DFT results

| formula | space group | case | functional | remark | result | measured |
|---|---|---|---|---|---|---|
| AsGaInN | R3m | biaxially strained by -3% in the (0001) plane | GGA-PBE | - | strain normal to the (0001) plane 1.792 % | - |
| NTi | Fm-3m | at the lattice parameters of ScN | GGA-PBEsol | without LO-TO splitting | highest zone-center phonon 331 cm-1 | - |
| MoTe2 | - | two-dimensional crystal | PET-OMAD-S (machine-learned potential) | - | lowest optical phonon at the zone centre (negative if imaginary) 116.3 cm⁻¹ | - |
| Al3CoPtRh | P4mm | - | GGA-PBEsol | - | computed band gap 0.00 eV | - |
| AlCo2Fe | Fm-3m | - | GGA-PBE | - | density of states within about 0.2 eV of the Fermi level 0.239 states/eV per atom; mean Fermi velocity 6.750 10⁵ m/s; spin polarisation near the Fermi level 71.61 %; largest spin moment on one atom 2.772 μB | CoFe0.5Al0.5 (Pm-3m): ordered moment 2.68 μB (film, 10 nm, for Fe, 300 K, XMCD sum rules) |
| ordered Ga0.75Al0.25P | Cm | biaxially strained by -2% in the (010) plane | GGA-PBEsol | - | computed band gap 1.11 eV | - |
| Cu2NiZn | P4/mmm | biaxially strained by +1.6% in the (001) plane | CHGNet 0.3.0 (machine-learned potential) | - | energy relative to the unstrained cell 1.890 meV/atom; mean in-plane stress, positive in tension 1.383 GPa | - |
| alpha-SeSn | - | - | rev-vdW-DF2 | - | computed band gap 0.55 eV | band gap 0.9 eV (approximate) |
| ClIn2Sb | Pmn2_1 | - | PET-OMat-S (machine-learned potential) | - | volume 31.3 Å³/atom | - |
| AlB3P4 | P-43m | - | GFN1-xTB (tight binding) | - | volume 14.3 Å³/atom | - |
| GeN4Si2 | Pm | - | HSE06@PBE | - | computed band gap 5.24 eV | - |
| cubic AsGa | - | under biaxial strain of -3% in the (001) plane, other dimensions fixed | MACE-MPA-0 (machine-learned potential) | without LO-TO splitting | highest zone-center phonon 269 cm-1 | unstrained AsGa (F-43m): highest zone-centre phonon 269 cm⁻¹ (far-infrared ellipsometry) |
| Co3Pd | Pmm2 | - | DFT-LDA | - | lattice constant a 2.540 Å; lattice constant b 4.031 Å; lattice constant c 4.383 Å; density 10.48 g/cm³; mean distance to the nearest neighbour 2.446 Å | - |
| GaSiV6 | Pm-3 | biaxially strained by -3% in the (001) plane | PET-MAD-S 1.6 (machine-learned potential) | - | volume 12.8 Å³/atom | - |
| CsCl-type AgLi | - | - | GGA-PBE | without LO-TO splitting | highest zone-center phonon 312 cm-1 | - |
| ScZnInO4 | R3m | - | r²SCAN+rVV10 | doubtful: it includes the strain energy of another functional's geometry | formation energy -2.44 eV/atom | - |
| Bi2Te3 | R-3m | - | PBE+D3(BJ) | - | lowest optical phonon at the zone centre (negative if imaginary) 42.08 cm⁻¹ | - |
| ZnO | P42/mnm | - | revPBE | - | energy relative to the wurtzite structure 33.49 meV/atom | - |
| O6Rb2VW | P4/mmm | - | PBE+U | - | largest spin moment on one atom 1.330 μB | - |
| CdO12PbSb4 | P-31m | - | SevenNet-l3i5 (machine-learned potential) | - | shear modulus (Hill average) 42.43 GPa; Young's modulus (Hill average) 111.0 GPa; elastic constant C11 215.4 GPa; elastic constant C12 106.4 GPa; elastic constant C13 52.82 GPa; elastic constant C33 102.1 GPa | - |
| Al2CdGa2MgO8 | Imm2 | ε = +2% along [100], all other strain components zero | GGA-PBEsol | - | energy relative to the unstrained cell 3.440 meV/atom; uniaxial stress, positive in tension 5.563 GPa | - |
| SbNiS3 | C2/m | at 1.5 GPa | rVV10 | - | longest distance from S to its first shell of neighbours 2.564 Å; change in volume -2.340 % | - |
| TaMoN2 | P3m1 | - | DFT-LDA | doubtful: it includes the strain energy of another functional's geometry | formation energy -1.14 eV/atom | - |
| C6SiTa5V2 | R3m | - | optB88-vdW | - | density of states within about 0.4 eV of the Fermi level 0.476 states/eV per atom | - |